Formula  Space group  System  Functional  Remark  Result  observed
cubic antiperovskite Ca₃SnO  -  -  HISS  -  theoretical widest gap near the Fermi level 0.715 eV; theoretical gap between filled and empty levels 0.715 eV  -
copper metasilicate (CuSiO₃)  Pmma  point defect Cr_Si, 1 out of 8  r2SCAN meta-GGA  not the ground state  theoretical widest gap near the Fermi level 0.844 eV; theoretical gap between filled and empty levels 0.844 eV  undoped CuSiO3 (dehydrated dioptase, R-3): band gap = 3.52 eV (powder, 300 K, UV-VIS reflectance)
MgZn₃O₄  Cc  point defect Ga_Zn (site 3 of 3), 1 out of 12  GGA-PBEsol  -  theoretical widest gap near the Fermi level 1.133 eV; theoretical gap between filled and empty levels 0.000 eV  MgZn3O4 (alloy, P63mc): band gap = 3.83 eV (film, optical absorption)
Cs₂LuAgCl₆  Fm3̄m  -  r2SCAN meta-GGA  -  theoretical widest gap near the Fermi level 4.234 eV; theoretical gap between filled and empty levels 4.234 eV  -
Ca₃Sb₂S₄Te₂  C2/m  -  r2SCAN+D4  -  theoretical widest gap near the Fermi level 1.292 eV; theoretical gap between filled and empty levels 1.292 eV  -
triclinic bismuth tantalate  -  point defect S_O (site 3 of 8), 1 out of 16  N12-SX  -  theoretical widest gap near the Fermi level 3.772 eV; theoretical gap between filled and empty levels 3.772 eV  undoped BiTaO4 (P-1): band gap = 3.06 eV (powder, UV-vis diffuse reflectance)
RbKZnGe  Amm2  Ba substituting for K, 1 in 8  HSE06 hybrid DFT  -  theoretical widest gap near the Fermi level 0.386 eV; net spin moment of the cell 1 μB; largest spin moment on one atom 0.045 μB  -
Rb₂ThCl₂I₄  C2/m  neutral point defect Oᵢ, supercell size: 36 atoms  HSE06 hybrid DFT  -  theoretical widest gap near the Fermi level 3.440 eV; theoretical gap between filled and empty levels 3.440 eV  -